Calculated properties

At the GGA-PBEsol level, CuSeO₃ [No. 11] (cell parameters taken from AgSeO₃) shows a net spin moment of 0.12 μB per atom. In the lab, unstrained CuSeO3 (Pnma) shows a saturation moment per atom of 0.14 μB (powder, magnetometry).
According to r²SCAN, FrCsAt₂ [No. 123] ((001) biaxial strain, ε = -0.8%) has a strain energy of 0.519 meV per atom and an average of the two in-plane principal stresses (tension taken as positive) of -0.195 GPa.